DFT results

Task: estimate the MACE-MPA-0 (machine-learned potential) result for FeB (Pnma) (+0.5% uniaxial strain along [001]).
Answer: atomic volume 8 Å³ per atom
Experimentally, unstrained FeB (Pnma) has a volume of 8.23 Å³/atom (300 K, diffraction).